First-principles data

formula  symmetry  case  functional  result  experiment
InSn2I5  I4/mcm  -  DD-r2SCANH with spin-orbit coupling  calculated energy band gap 1.92 eV  -
intermetallic Ni₂Ir  Cmcm, orthorhombic  -  r2SCAN  magnetic moment per atom 0.67 μB per atom  -
Ca3Ga2Si3O12  Ia-3d  -  r2SCAN  heat of formation -3.00 eV/atom  -
beta-bismuth orthotantalate  -  -  a fit to the RPA's screening (on r2SCAN's bands)  screening wave vector 1.35 Å⁻¹  -
MgAg2Au3  Cmmm  (100) surface  r2SCAN  vacuum work function 4.41 eV  -
Y3Pt4Ge6  P21/m  -  r2SCAN  calculated energy band gap 0.00 eV  -
HgAg₂SiSe₂S₂  P1, triclinic  -  r2SCAN+rVV10  shear modulus 15 GPa; Young's modulus E 40 GPa  -
intermetallic MnCo₃  Pmmn, orthorhombic  -  r2SCAN  volume per atom 11.6 Å³/atom  -
strontium cobalt silicide SrCoSi  P4/nmm, tetragonal  -  PBEsol  resistivity of a square wire of width 8 nm at 300 K 28.9 micro-ohm cm  -
SrSi2O5  Cmce  -  r2SCAN  r2SCAN BTE mean free path Λ50 at 50% thermal conductivity accumulation at 300 K 25.4 nm; r2SCAN-BTE orientationally averaged lattice thermal conductivity at 300 K in the isotopically pure limit 6.10 W/m-K; four-phonon contribution to the total scattering rate of heat-carrying phonons at 300 K (BTE, r2SCAN) 5.9 %  -
strontium magnesium germanide SrMgGe  Pnma, orthorhombic  (001)-oriented surface  r2SCAN  γ_surf 0.77 J m-2  -
rutile-type silicon dioxide  -  -  phonons at Γ and the response to a field (r2SCAN)  static relative permittivity supplied to AMSET 10.6; effective polar phonon frequency in energy units 120 meV  -
Bi₃O₃S  R3̄, rhombohedral  -  r2SCAN  ρλ figure of merit 51.5 10⁻¹⁶ Ω m²; minimum ρλ over the transport axes 45.6 10⁻¹⁶ Ω m²; (ρλ)_max (worst axis) 69.5 10⁻¹⁶ Ω m²; current spin polarisation (positive for majority spin) 0.00 %  -
silver boride Ag₅B₃  I4/mcm, tetragonal  -  r2SCAN, from the Fermi surface  mean free-carrier plasma frequency ωpl 3.32 eV  -
intermetallic SrCaZn  P4/nmm, tetragonal  -  r2SCAN+rVV10  calculated energy band gap 0.00 eV  -
ordered ZnSe₀.₈S₀.₂  R3m, rhombohedral  -  HSE06  calculated energy band gap 2.40 eV  ZnSe0.8S0.2 (P63mc): band gap 2.84 eV (nanostructure, UV-vis absorption edge)
Rh  Fm-3m  (100) surface  r2SCAN  γ_surf 2.67 J m-2  -
L12 scandium trialuminide  -  -  r2SCAN  r2SCAN square-wire resistivity ρ (w = 8 nm, T = 300 K) 26.3 micro-ohm cm  -
yttrium scandium sulfide YSc₂S₄  Cmmm, orthorhombic  (201)-oriented surface  r2SCAN  vacuum work function 3.57 eV  -
ordered MgSe₀.₇₅S₀.₂₅  R3m, rhombohedral  -  AMSET without the carriers' screening of phonons (r2SCAN's bands fitted to HSE06's, with spin-orbit coupling)  polar optical phonon (POP) fraction of intrinsic hole scattering at 600 K 83 %; p-type power factor anisotropy at 600 K (AMSET, best-axis peak over worst-axis value at the same doping) 3.7; maximum p-type power factor along the best axis at 600 K from AMSET 5.8 μW/(cm K²); AMSET electrical conductivity at 600 K for a hole concentration of 10¹⁹ cm⁻³ 4 S/cm; μh (p = 10¹⁹ cm⁻³, 600 K, AMSET) 2 cm2/V·s  -
ordered Mg₀.₇₅Hg₀.₂₅O  Pm3̄m, cubic  -  r2SCAN+rVV10  heat of formation -2.11 eV/atom  -
ordered In₀.₇₅Ga₀.₂₅P  P4̄3m, cubic  -  a fit to the RPA's screening (on r2SCAN's bands)  screening wave vector 1.20 Å⁻¹  -
cadmium aluminum oxide CdAl₄O₇  C2/c, monoclinic  -  r2SCAN0  calculated min. direct gap 6.15 eV; calculated electronic band gap Eg with SOC included 6.15 eV; calculated density 3.85 g/cm^3; decomposition energy (negative if stable) 22 meV/atom  -
intermetallic TiTa₆Mo₅  Cmmm, orthorhombic  -  r2SCAN+rVV10  calculated density 13.45 g/cm^3; decomposition energy (negative if stable) 20 meV/atom; cohesive energy Ec 7.23 eV/atom; DOS at EF 0.93 per eV per atom  -